According to r²SCAN, Sr2Ta2O7 in Cmcm has a computed smallest valence-to-conduction band separation at the same k-point of 3.48 eV. Measurements on it find a band gap of 4.6 eV.

According to r2SCAN+U, LiCrGe2O6 in C2/c has a computed smallest valence-to-conduction band separation at the same k-point of 3.20 eV.

According to HSE, RbAlO2 in Fd-3m has a computed smallest valence-to-conduction band separation at the same k-point of 5.09 eV.

According to HSE, FeTaTe3 in P21/m has a computed smallest valence-to-conduction band separation at the same k-point of 0.47 eV.

According to HSE, chalcopyrite MgSiAs2 in I-42d has a computed smallest valence-to-conduction band separation at the same k-point of 1.78 eV. As measured, it has a band gap of 1.83 eV.

At the HSE level, BaTa2O6 in Pbam shows a computed smallest valence-to-conduction band separation at the same k-point of 5.11 eV, a density ρ of 7.92 g/cm3 and an energy above the lowest-energy combination of other phases of 7 meV atom⁻¹. Experimentally, BaTa2O6 (hexagonal, P6/mmm) has a density of 7.65 g/cm³ (experimental density). Experimentally, BaTa2O6 (tetragonal, P4/mbm) has a band gap of 3.8 eV.

At the r²SCAN level, Sr2(O2)F2 in C2/m shows a computed smallest valence-to-conduction band separation at the same k-point of 4.28 eV.

At the HSE level, KWSbO6 in Ima2 shows a computed smallest valence-to-conduction band separation at the same k-point of 4.67 eV.

At the r²SCAN level, Cu2NiO3 in Pmmn shows a computed smallest valence-to-conduction band separation at the same k-point of 1.16 eV.

According to HSE, SrV2O5 in Pmmn has a computed smallest valence-to-conduction band separation at the same k-point of 3.33 eV.

According to HSE, Zn3Cr3O8 in R-3m has a computed smallest valence-to-conduction band separation at the same k-point of 0.44 eV, a density ρ of 5.49 g/cm3 and an energy above the lowest-energy combination of other phases of 73 meV atom⁻¹.

According to HSE, distorted-rutile NbO2 in I41/a has a computed smallest valence-to-conduction band separation at the same k-point of 1.64 eV and a computed band gap in the presence of spin-orbit coupling of 1.49 eV. When it is measured, the band gap is 0.88 eV.

At the r2SCAN+U level, sigma-Ni2P2O7 in P21/c shows a computed smallest valence-to-conduction band separation at the same k-point of 4.26 eV.

At the HSE level, Al3BN4 in Cm shows a computed smallest valence-to-conduction band separation at the same k-point of 5.29 eV.

At the HSE level, Be4Te3Se in P-4m2 shows a computed smallest valence-to-conduction band separation at the same k-point of 2.63 eV.

According to HSE, ordered Hg0.25Zn0.75Te in Pmn21 has a computed smallest valence-to-conduction band separation at the same k-point of 1.57 eV.